When TaBe12 (I4/mmm) is measured, the density is 4.18 g/cm³ (given as specific gravity) and a = 7.322, c = 4.247 Å (ThMn12 type, X-ray diffraction). When TaBe<sub>12</sub> (I4/mmm, No. 139) is calculated with DFT (PBE), the theoretical density is 4.282 g/cm3, the mean nearest-neighbor separation is 2.161 Å, the a is 7.310 Å, the cell length c is 4.197 Å and the average distance from the Ta site to its 20 nearest neighbors is 2.683 Å.

When PtGeSb<sub>2</sub>TeSe<sub>4</sub> (Cm, No. 8) is calculated with DFT (PBE), the density of states within about 0.2 eV of the Fermi energy is 0.446 states/eV per atom.

In experiments on FeAsS (P21/c), a = 5.761, b = 5.684, c = 5.767 Å (single crystal, 298 K, single-crystal X-ray diffraction, on the paper's own axes). In experiments on unstrained FeAsS (arsenopyrite, P21/c), the density is 6.1 g/cm³ (specific gravity). We ran DFT (PBE) on arsenopyrite (iron arsenide sulfide) (-3% equibiaxial strain in (100)) (remark: doubtful) and found that its a is 5.767 Å, its lattice constant b is 5.497 Å, its cell length c is 5.584 Å, its theoretical density is 6.553 g/cm3, its mean nearest-neighbor separation is 2.208 Å and its shortest S nearest-neighbour distance is 2.149 Å.

When ordered Mg<sub>0.5</sub>Zn<sub>0.5</sub>S<sub>0.5</sub>Se<sub>0.5</sub> (P3m1, No. 156) is calculated with DFT (PBE), the orientationally averaged effective hole mass (harmonic average) is 0.524 m_0.

We ran vdW-DF on CaNi4O8 (R-3m) and found that its net magnetization is 0.14 Bohr magnetons per atom.

When ZnS (P63mc) is measured, the band gap is 3.85 eV (4H). We ran HSE06@PBE on 4H-zinc(II) sulfide (P6<sub>3</sub>mc, No. 186) and found that its calculated band gap is 3.44 eV.

When ordered GaP<sub>0.875</sub>As<sub>0.125</sub> (Cm, No. 8) is calculated with HSE06@PBE, the calculated band gap is 1.30 eV.

We ran DFT (PBE) on SnSi3CGe3 (Cm) and found that its mean atomic volume is 20.2 A^3/atom.

When IrIn2 (Fddd) is calculated with DFT (PBE), the density of states within about 0.4 eV of the Fermi energy is 0.544 states/eV per atom.

We ran PET-OMAD-S (machine-learned potential) on ordered Ge<sub>1.5</sub>Si<sub>1.5</sub>N<sub>4</sub> (Pm, No. 6) (-1.6% equibiaxial strain in (001)) and found that its mean atomic volume is 11.2 A^3/atom.

In the lab, HgLi3 (Fm-3m) shows a = 6.597 Å (BiF3 type). When HgLi<sub>3</sub> (Fm-3m, No. 225) is calculated with DFT (PBEsol), the a is 6.490 Å, the theoretical density is 5.379 g/cm3, the mean nearest-neighbor separation is 2.810 Å, the shortest Hg nearest-neighbour distance is 2.810 Å and the maximum first-shell bond length around mercury is 2.810 Å.

We ran DFT (PBE) on NiAs-type nickel sulphide (uniaxial strain ε = +1.5% along [1-100]) and found that its density of states within about 0.2 eV of the Fermi energy is 0.660 states/eV per atom, its average Fermi velocity is 3.294 10⁵ m/s, its strain energy per atom is 0.497 meV atom⁻¹ and its uniaxial stress σ (positive in tension) is 0.931 GPa.